Computed values

* hexagonal HfMoS4 in P-6m2, No. 187: DFT-LDA (remark: doubtful) density of states N(E) averaged over approximately EF ± 0.2 eV 0.146 states/eV per atom
* IrO2, 2D slab: vdW-DF (remark: without LO-TO splitting) highest Γ-point phonon frequency 504 cm⁻¹
* tetragonal PbCaW2S6 in P4/mmm, No. 123: MS2 (remark: doubtful) density of states N(E) averaged over approximately EF ± 0.2 eV 0.354 states/eV per atom
* monoclinic Cd4Fe6MoO16 in C2, No. 5: PBE+U cell length a 13.63 Å, lattice parameter b 9.800 Å, lattice parameter c 9.632 Å, angle β between the conventional lattice vectors a and c 134.8 deg
* LaNbO4 in P-4m2: HSE06@PBE calculated minimum direct band gap 3.980 eV; vs experimental value: LaNbO4 (monoclinic fergusonite, C2/c): band gap 4.35 eV (powder, UV-vis diffuse reflectance)
* orthorhombic ordered Mg0.5Zn0.5O in Pmn21, No. 31, +2% [010] uniaxial strain: HSE06@PBE calculated minimum direct band gap 3.415 eV; vs experimental value: Mg0.5Zn0.5O (alloy, P63mc): band gap 4.5 eV (film)
* chalcopyrite CuGaSe2 in I-42d, at 2 GPa: SevenNet-l3i5 (machine-learned potential) (remark: without LO-TO splitting) highest Γ-point phonon frequency 243 cm⁻¹; vs experimental value: CuGaSe2 (I-42d) at ambient pressure: highest zone-centre phonon 257 cm⁻¹ (polarised infrared reflectivity)
* orthorhombic CaF2: DFT (PBE) cell length a 6.007 Å, lattice parameter b 3.648 Å, lattice parameter c 7.081 Å, calculated density 3.342 g cm⁻³, mean NN distance 2.334 Å; vs experimental value: a = 6.018, b = 3.614, c = 7.023 Å (single crystal, single-crystal X-ray diffraction, on the paper's own axes); CaF2 (fcc, Fm-3m): density 3.181 g/cm³
* hexagonal ordered Nb0.5Ta0.5MoS4 in P-6m2, No. 187, pressurized to 4 GPa: r2SCAN+D3(BJ) V/N 17 Å^3/atom
* antifluorite Mg2Si: r2SCAN meta-GGA V/N 21 Å^3/atom; vs experimental value: volume 21.22 Å³/atom (diffraction)
* MgF2 in Pbcn: PBE+D3(BJ) (remark: doubtful) hole effective mass (harmonic mean over directions) 2.362 m0
* cubic CTiO4 in F-43m, No. 216: DFT (PBEsol) calculated density 2.103 g cm⁻³, mean NN distance 1.445 Å, cell length a 7.314 Å, average distance from the C site to its 4 nearest neighbors 1.377 Å
* trigonal Zr2TiSe6 in P-3m1, No. 164: rev-vdW-DF2 V/N 24 Å^3/atom
* anti-Ruddlesden-Popper Ca4P2O, [001], [110] shear strain component = +3.38%: DFT (PBEsol) mean NN distance 2.507 Å, shortest bond length from Ca to its first coordination sphere 2.229 Å, first-shell Ca bond distance (max.) 2.846 Å
* hexagonal Ni6Ge2P in P-62m, No. 189, +2% biaxial (0001) strain at constant perpendicular cell length: DFT-LDA density of states N(E) averaged over approximately EF ± 0.2 eV 0.229 states/eV per atom, energy difference ΔE with respect to the unstrained lattice 13.58 meV/atom, avg. in-plane stress (+ = tension) 9.107 GPa
* TiSiC2 in R3m, -0.8% uniaxial strain along [0001]: DFT (PBEsol) V/N 12 Å^3/atom
* monoclinic MnNiB2P2 in Pm, No. 6: DFT (PBEsol) V/N 11 Å^3/atom
* InGaSe3, sheet, -1% uniaxial strain in its plane, at right angles to a shortest lattice vector: DFT (PBE) mean NN distance 2.518 Å, thickness d from the bottommost to the topmost atom 6.552 Å, shortest bond length from Ga to its first coordination sphere 2.359 Å, first-shell Ga bond distance (max.) 2.545 Å, resulting in-plane strain in the transverse direction 0.354 %
* monoclinic AuInCl4 in C2/m, No. 12, pressurized to 0.5 GPa: SCAN calculated minimum direct band gap 1.311 eV
* bcc In: PET-MAD-S 1.6 (machine-learned potential) V/N 26 Å^3/atom; vs experimental value: In (I4/mmm): volume 25.49 Å³/atom (diffraction)
* C54 TiSi2 in Fddd, +2% uniaxial strain along [001]: PET-OMAD-S (machine-learned potential) energy difference ΔE with respect to the unstrained lattice 5.493 meV/atom, uniaxial stress σ (positive in tension) 6.319 GPa
* MnFeNi2 in P4/mmm: DFT-LDA (remark: doubtful: it includes the strain energy of another functional's geometry) heat of formation 0.2 eV/atom
* hexagonal AlBNAs in P-6m2, No. 187, +2% [11-20] uniaxial strain: PET-OMat-S+D3(BJ) (machine-learned potential) energy difference ΔE with respect to the unstrained lattice 5.939 meV/atom, uniaxial stress σ (positive in tension) 6.343 GPa
* Y2FeCo3B4 in C222, +3.6% uniaxial strain along [001], other dimensions held: revPBE density of states N(E) averaged over approximately EF ± 0.2 eV 0.393 states/eV per atom
* hexagonal ScB2N3 in P63/mmc, No. 194: rev-vdW-DF2 density of states N(E) averaged over approximately EF ± 0.4 eV 0.229 states/eV per atom
* orthorhombic WIrO4 in Cmmm, No. 65, -1.6% [010] uniaxial strain: optB88-vdW V/N 11 Å^3/atom
* orthorhombic Ga3P2As in Imm2, No. 44, +2.4% [001] uniaxial strain: DFT (PBE) calculated bandgap 0.9 eV
* cubic YMnS3 in Pm-3m, No. 221: DFT (PBEsol) calculated density 4.316 g cm⁻³, mean NN distance 2.447 Å, cell length a 4.520 Å, average distance from the Mn site to its 6 nearest neighbors 2.260 Å
* tetragonal Ge2SiC in P-4m2, No. 115: DFT (PBEsol) cell length a 3.565 Å, lattice parameter c 5.162 Å, calculated density 4.691 g cm⁻³, mean NN distance 2.146 Å, shortest bond length from Si to its first coordination sphere 2.329 Å, first-shell Si bond distance (max.) 2.329 Å
* monoclinic CoFeF5 in P21/c, No. 14: r2SCAN meta-GGA magnetic moment per atom 0.0 μB per atom
* hexagonal ordered Sn1.5Ge1.5N4 in P-6, No. 174, ε_biax = -2% in the (0001) plane: DFT (PBEsol) V/N 14 Å^3/atom
* SnSi3C4 in P3m1: GLLB-SC calculated bandgap 2.0 eV